{"compound": "cubic MgZrCoIn", "space_group": "F-43m, no. 216", "method": "rev-vdW-DF2+SOC", "m_e* [m0]": 1.23}
{"compound": "hexagonal TaW3Se8", "space_group": "P-6m2, no. 187", "system": "(0001)-plane biaxial strain: +1.6%, cell clamped out of plane", "method": "r²SCAN+rVV10", "average nearest-neighbor distance ⟨d_NN⟩ [Å]": 2.562, "minimum distance from Se to its nearest neighbors [Å]": 2.554, "distance from selenium to the furthest atom in its first coordination sphere [Å]": 2.585}
{"compound": "ZnGa2S4", "space_group": "P-3m1", "method": "r²SCAN+D3(BJ)", "m_e* [m0]": 0.25}
{"compound": "CsCl-type ZnO", "method": "DFT-PBEsol", "mean atomic volume [Å³/atom]": 9.2, "observed": "ZnO (P63mc): volume 11.80 Å³/atom (diffraction)"}
{"compound": "hexagonal ZrAgGa", "space_group": "P63/mmc, no. 194", "system": "cell parameters taken from ZrCuGa", "method": "HISS+SOC", "electronic DOS in a window of about ±0.2 eV centered on the Fermi energy [states/eV per atom]": 0.525}
{"compound": "tetragonal Nb2Rh2GaBi", "space_group": "I-42d, no. 122", "method": "hybrid DFT (HSE06)", "density [g cm⁻³]": 9.831, "average nearest-neighbor distance ⟨d_NN⟩ [Å]": 2.576, "a-axis length [Å]": 6.102, "lattice parameter c [Å]": 12.16, "⟨d_NN⟩ (Rh site, 8-fold coordination) [Å]": 2.640}
{"compound": "GeBiGaTe4", "system": "sheet", "method": "hybrid DFT (HSE06)", "remark": "doubtful: this k-mesh is coarse for a metal", "valence band maximum below the vacuum level [eV]": 4.95}
{"compound": "Mg2HgS2Te", "space_group": "I-4m2", "method": "DFT-PBEsol", "formation energy from the elements [eV per atom]": -0.77}
{"compound": "tetragonal Ti4CrCN4", "space_group": "I4mm, no. 107", "method": "SevenNet-l3i5 (machine-learned potential)", "lowest zone-center optical phonon frequency (negative if imaginary) [cm^-1]": 106.9}
{"compound": "orthorhombic Ir2NiCuAl4", "space_group": "Amm2, no. 38", "method": "PET-OMat-S (machine-learned potential)", "remark": "without LO-TO splitting", "highest-frequency Γ mode without LO–TO splitting [cm^-1]": 373}
{"compound": "trigonal Ti2ZrSe5Te", "space_group": "P3m1, no. 156", "system": "under biaxial strain of +3% in the (0001) plane", "method": "rev-vdW-DF2", "mean atomic volume [Å³/atom]": 24.5}
{"compound": "tetragonal Y2CuZn4Ga3", "space_group": "P-4m2, no. 115", "system": "under biaxial strain of +1% in the (100) plane", "method": "SevenNet-0 (machine-learned potential)", "mean atomic volume [Å³/atom]": 18.1}